Simulation summary

Task: estimate the rev-vdW-DF2 result for 1T-PdSe2 (external pressure of 10 GPa).
Answer: mean atomic volume 18 Å³ per atom
Measurements on PdSe2 (Pbca) at ambient pressure find a volume of 21.20 Å³/atom (diffraction).